Simulation summary

TaCl4 (C2/m)
functional: BLYP
lattice constant a: 20.733 Å
cell parameter along the b axis: 6.984 Å
unit-cell parameter c: 13.783 Å
interaxial angle β: 131.41 deg
expt.: a = 11.898, b = 6.775, c = 8.145 Å (diffraction cell quoted from ICSD 402406, on the paper's own axes)

rock-salt RbI
functional: PET-OMAD, Reuss's bound at 300 K, on a structure that the potential relaxed and DFT didn't
bulk modulus B: 8 GPa
expt.: bulk modulus 11.07 GPa (rock salt, single crystal, 295 K, adiabatic, ultrasonic pulse)